Computed values

CuMnO2 (C2/m) / r2SCAN / max. atomic moment 3.27 μ_B / net magnetization 0.00 T / energetic preference for ferromagnetism over the lowest-lying alternative ordering -49 meV per magnetic atom [experiment: ordered moment 3.03 μB (for Mn, 4 K, neutron powder diffraction)]
Mn3Pd7 (No. 12) / r2SCAN / max. atomic moment 4.20 μ_B / net magnetization 0.00 T / unsigned degree of spin polarisation at E_F 0.00 % / energetic preference for ferromagnetism over the lowest-lying alternative ordering -46 meV per magnetic atom
Hf3Fe8Zn (R3m) / r2SCAN / max. atomic moment 2.44 μ_B / net magnetization 1.07 T / unsigned degree of spin polarisation at E_F 38 % / energetic preference for ferromagnetism over the lowest-lying alternative ordering 25 meV per magnetic atom
AlO4Ru (No. 14) / r2SCAN / max. atomic moment 1.40 μ_B / net magnetization 0.00 T / energetic preference for ferromagnetism over the lowest-lying alternative ordering -166 meV per magnetic atom